Computed values

cubic MnCo3 (space group Pm-3m, #221) | MEAM (force field) | B0 190 GPa
CaF2-type nickel disilicide, (111)-oriented surface, 15.7 Å thick film | PBE | DOS near EF (about ±0.2 eV) 0.328 states/eV per atom
cobaltous chloride (CoCl2), freestanding sheet | PBE | valence band maximum below the vacuum level 6.2 eV
rhombohedral CoCuSi4 (space group R-3m, #166), (11-20)-oriented surface, 5.8 Å thick film | r²SCAN (remark: doubtful: it includes the strain energy of another functional's geometry) | surface energy γ 1.4 J/m^2
orthorhombic TaNbN2 (space group Imm2, #44), boron on the nitrogen site (B_N) (next to 4 Nb and 2 Ta), dopant: B, 12.5% | AM05 (remark: doubtful) | DOS near EF (about ±0.4 eV) 0.349 states/eV per atom
tetragonal BST 50/50 (BaSrTi2O6) (space group I4mm, #107), antimony on the titanium site (Sb_Ti), site fraction 1/6 | PBEsol | calculated largest energy gap near the Fermi level 2.039 eV | calculated energy gap between occupied and unoccupied states 0.000 eV [observed: Ba0.5Sr0.5TiO3 (alloy, Pm-3m): optical gap 3.05 eV (film, spin-coated at 5500 rpm on Si(100), annealed 850 C, reflectance Tauc plot)]
GeSb2S2Te2 (space group R3m) | rev-vdW-DF2 | volume 27 Å³/atom
FeSi-type ruthenium monosilicide (space group P213, #198), (001)-oriented surface, 21.3 Å thick film | PBE | electron work function 4.7 eV
GaAl2As3 (space group P3m1), (11-20) surface, 8.0 Å film | r²SCAN | surface energy γ 0.8 J/m^2
rhombohedral MgZnO2 (space group R-3m, #166) | PW91 | E_form -2.2 eV/atom
hexagonal TaWSe4 (space group P-6m2, #187) | PBE+D3(BJ) | lattice parameter along the a axis 3.363 Å | unit-cell parameter c 12.55 Å
Cd4HgTe5 (space group Cm) | PBE0@PBE | calculated largest energy gap near the Fermi level 1.473 eV | calculated energy gap between occupied and unoccupied states 1.473 eV [observed: Cd4HgTe5 (alloy, F-43m): band gap 1.05 eV (300 K, optical transmission)]